Compound & Space group & Case & Theory & Remark & Result & observed \\
\hline
PaIr2Ga & Pnma & - & r2SCAN meta-GGA & - & calculated electronic band gap 0.00 eV & - \\
monoclinic MnO & C2/m & - & r2SCAN meta-GGA & - & ΔEf -1.87 eV atom⁻¹ & MnO (cubic, Fm-3m): formation enthalpy = -385.1 kJ/mol (298 K) \\
PtSe2Br6 & P-1 & - & rev-vdW-DF2 & - & density 4.99 g/cm3; energy relative to the most stable decomposition products 64 meV/atom & - \\
tetragonal BaPd2Sn2 & P4/nmm & - & r2SCAN meta-GGA & - & ΔEf -0.75 eV atom⁻¹ & - \\
MgBe2Al2N4 & P-3m1 & - & DFT (PBEsol) & - & density 3.17 g/cm3 & - \\
La3Ni2O7 & I4/mmm & - & r2SCAN+U & the magnetic order is undecided & magnetic moment 0.25 μ_B/atom & - \\
monticellite (CaMgSiO4) & - & - & r2SCAN meta-GGA & - & mean atomic volume 12.1 Å³ per atom & volume = 12.20 Å³/atom (diffraction) \\
orthorhombic LiInS2 & Pna21 & - & DD-r2SCANH with spin-orbit coupling & - & calculated electronic band gap 4.08 eV & band gap = 3.57 eV (orthorhombic wurtzite-type (beta-NaFeO2 type), single crystal, 300 K, optical absorption edge) \\
hexagonal NbMnSi & P-62m & j: 0.89, double counting: fixed, kelvin: 600 & PBEsol+DMFT at 600 K with J = 0.89 eV and a fixed double counting, paramagnetic & - & band gap of the paramagnetic state from DMFT 0.0 eV; DMFT long-time local moment along one axis in the paramagnetic state, maximum over sites 2.4 μ_B; largest equal-time local moment along one axis in DMFT 2.91 μ_B & - \\
PdSeS & Pc & - & HSE06 hybrid DFT & - & calculated electronic band gap 1.16 eV & PdSeS (PdS2 type): band gap = 0.65 eV \\
CsLiCl2 & P4/mmm & - & r2SCAN meta-GGA & - & calculated direct gap Eg^dir 4.15 eV & - \\
hexagonal Ta3Cr3BeP2 & P-62m & - & the learned potential PET-OMATPES, at its own relaxed structure and not DFT's & - & volume after relaxation with a machine learning potential 12.94 Å³ per atom; formation energy from a machine learning potential at its own optimized geometries -0.580 eV atom⁻¹; ΔE_MLIP vs. competing phases (all phases MLIP-relaxed) -14 meV/atom & - \\
monoclinic Li3TaS4 & P2/c & - & r2SCAN meta-GGA & - & density 4.00 g/cm3; energy relative to the most stable decomposition products -60 meV/atom; atomization energy per atom 4.45 eV atom⁻¹ & - \\
triclinic Na6Mn2Cl11 & P-1 & - & r2SCAN+U & - & density 2.33 g/cm3; energy relative to the most stable decomposition products 34 meV/atom; DOS(EF) 0.51 per eV per atom & - \\
orthorhombic K2CuTaSe4 & Fddd & - & HSE06 hybrid DFT & - & calculated direct gap Eg^dir 2.69 eV; density 4.37 g/cm3; energy relative to the most stable decomposition products 13 meV/atom & - \\
cubic CeScS2 & Fd-3m & - & DFT (PBE) & - & density 5.08 g/cm3; energy relative to the most stable decomposition products 17 meV/atom; atomization energy per atom 5.61 eV atom⁻¹; DOS(EF) 1.66 per eV per atom & - \\
Be3Al2Si5C8 & P3m1 & - & r2SCAN meta-GGA & - & magnetic moment 0.00 μ_B/atom & - \\
InGa3O3N2 & P63mc & - & r2SCAN meta-GGA & - & modulus of elasticity in shear 89 GPa; Young's modulus of elasticity 230 GPa & - \\
orthorhombic ReFeSi & Cmcm & - & r2SCAN meta-GGA & - & ΔEf -0.17 eV atom⁻¹ & - \\
rhombohedral Mo3SeS3 & R-3 & - & r2SCAN meta-GGA & - & mean atomic volume 19.5 Å³ per atom & - \\
orthorhombic Tl7Fe2F11 & Amm2 & - & r2SCAN+U & - & density 7.84 g/cm3; energy relative to the most stable decomposition products 36 meV/atom & - \\
orthorhombic CaThBr6 & Pmma & - & HSE06 hybrid DFT & - & calculated electronic band gap 3.29 eV & - \\
smithsonite (ZnCO3) & R-3c & - & r2SCAN meta-GGA & - & modulus of elasticity in shear 58 GPa; Young's modulus of elasticity 152 GPa & - \\
tetragonal UOs2P2 & I4/mmm & - & the learned potential PET-OMATPES, at its own relaxed structure and not DFT's & - & volume after relaxation with a machine learning potential 15.87 Å³ per atom; formation energy from a machine learning potential at its own optimized geometries -0.663 eV atom⁻¹; ΔE_MLIP vs. competing phases (all phases MLIP-relaxed) 48 meV/atom & - \\